Simulation summary

We ran HSE06 on F5 H3 Na2 (#8) and found that its net moment is 0.00 μB per atom.
We ran r2SCAN+rVV10 on Ba2LaAs2 (R-3m) and found that its energy of formation is -1.35 eV per atom.
When As1 H1 Pd1 U1 (#156) is calculated with r2SCAN, the energy of formation is -0.73 eV per atom.
When Cu2 Na5 Ni3 O10 (#12) is calculated with r2SCAN+U, the energy of formation is -1.28 eV per atom.
When K2CuAs (Cmcm) is calculated with HSE06, the calculated least direct gap is 2.00 eV.
When KTaO3 (Pm-3m) is calculated with r2SCAN, the calculated least direct gap is 3.26 eV. When it is measured, the smallest direct gap is 4.15 eV (295 K, spectroscopic ellipsometry).
When Cr2 H2 Zr1 (#82) is calculated with PBE, the density is 6.36 g/cm³, the energy above competing phases is 233 meV/atom, the cohesive energy is 3.91 eV/atom and the states at Fermi level is 0.64 per eV per atom.
When ferrous sulfide (FeS) (#119) is calculated with r2SCAN+rVV10, the energy of formation is -0.48 eV per atom. In the lab, FeS (α, P-62c) shows a formation enthalpy of -95.06 kJ/mol, or -0.4926 eV/atom (298.15 K).
We ran HSE06 on Al1 Br6 In2 (#81) and found that its calculated band gap is 3.14 eV.
We ran r2SCAN on Gd2FeAl3 (R-3m) and found that its volume is 19.8 Å³ per atom.
We ran r2SCAN+U+rVV10 fit to orders on iron(III) chloride (FeCl3) (#167) and found that its magnon bandwidth by the fit to orders is 49 meV, its Curie-Weiss temperature by the fit to orders is -574 K and its magnon speed by the fit to orders is 19.3 km/s. When FeCl3 (phase not stated) is measured, the Curie-Weiss temperature is -12 K (150 to 400 K, magnetic susceptibility).
When Cs1 O6 Ta1 W1 (#46) (temperature: 1200) is calculated with PET-MAD, the mean linear thermal expansion from 300 K to 1200 K in dynamics under a universal potential is 6.3 10⁻⁶/K.
When Li3LaCrN3 (P-31m) is calculated with r2SCAN, the density is 4.68 g/cm³ and the cohesive energy is 4.17 eV/atom.
We ran HSEsol on Li1 P1 Sr1 (#194) and found that its calculated band gap is 1.95 eV.
When C4 Mg1 V4 (#87) is calculated with PBEsol, the volume is 10.1 Å³ per atom.
When CsMnCu3As2 (P21/m) is calculated with r2SCAN+rVV10, the volume is 19.8 Å³ per atom.
We ran HSE06 on F7 La1 Sr2 (#156) and found that its volume is 15.0 Å³ per atom.
We ran PBE on KFeRuO4 (I-4) and found that its energy of formation is -1.13 eV per atom.
We ran HSE06 on Lu2 N2 S3 Sc2 (#12) and found that its calculated least direct gap is 2.57 eV, its density is 5.57 g/cm³ and its energy above competing phases is 104 meV/atom.
When Br2 Gd2 O1 (#164) is calculated with r2SCAN+rVV10, the calculated band gap is 0.00 eV.
We ran PBE on As1 Au1 Eu1 Sr1 (#216) and found that its density is 7.87 g/cm³, its energy above competing phases is 60 meV/atom, its cohesive energy is 3.37 eV/atom and its states at Fermi level is 0.12 per eV per atom.
We ran r2SCAN+rVV10 on LaCrSe3 (Pnma) and found that its density is 6.34 g/cm³, its energy above competing phases is -27 meV/atom and its cohesive energy is 4.84 eV/atom.
When H2 Na4 O4 (#139) is calculated with r2SCAN+rVV10, the volume is 11.9 Å³ per atom.
When ordered Rb0.5Na0.5O (#59) is calculated with r2SCAN, the energy of formation is -1.14 eV per atom.